Computed values

When NaYOsH₆ in F4̄3m, #216 (at 12 GPa) is calculated with DFT-PBEsol, the volume per atom is 8.3 Å3/atom.
We ran MACE-MPA-0+D3(BJ) (machine-learned potential) on BiAsSe₃ in R3m, #160 and found that its volume per atom is 25.2 Å3/atom.
We ran DFT (r2SCAN) on ordered PtIn₀.₂Al₀.₈ in P4/mmm, #123 and found that its volume per atom is 15.1 Å3/atom.
When TiRh2Zn in P4/mmm is calculated with PET-MAD-S 1.6 (machine-learned potential), the volume per atom is 14.0 Å3/atom.
When NbWB₂ in Pmc2₁, #26 is calculated with r2SCAN+SOC, the volume per atom is 10.8 Å3/atom.
We ran DFT-PBEsol on CsRbK2Au2Sb2 in Pm and found that its volume per atom is 35.8 Å3/atom.
We ran vdW-DF3-opt2 on In₄PAs₂Sb in P4̄2m, #111 and found that its volume per atom is 29.7 Å3/atom.
When Y₃PdAg₂ in P4/mmm, #123 (at 0.5 GPa) is calculated with r2SCAN+SOC, the volume per atom is 22.8 Å3/atom.
We ran SevenNet-l3i5 (machine-learned potential) on Sc2TiGa in P4/mmm and found that its volume per atom is 19.8 Å3/atom.
We ran DFT (r2SCAN) on gamma-copper iodide and found that its volume per atom is 27.3 Å3/atom. As measured, CuI (F-43m) has a volume of 29.08 Å³/atom (diffraction).
We ran DFT-PBEsol on MgIn₂Ru₃Ir₃Sn₃ in Imm2, #44 and found that its volume per atom is 16.1 Å3/atom.
We ran PET-OMat-S (machine-learned potential) on FeMn₄Ge₃ in P4/mmm, #123 and found that its volume per atom is 12.9 Å3/atom.